Compound, Symmetry, Theory, Result, measured
ZnNiTe, "F-43m, no. 216", MACE-MPA-0 (machine-learned potential), longitudinal wave velocity of the polycrystalline aggregate 3.858 km s⁻¹; aggregate shear-wave velocity V_S 1.858 km s⁻¹; θ_D^el 236.4 K, -
AlFe, "Imma, no. 74", AM05, average DOS within approximately ±0.2 eV of the Fermi level 0.830 states/eV per atom; average Fermi velocity 2.842 10⁵ m/s; spin polarization ratio near the Fermi energy -36.99 %; maximum local spin moment 1.761 Bohr magnetons, AlFe (Pm-3m): ordered moment = 0 μB (for Fe)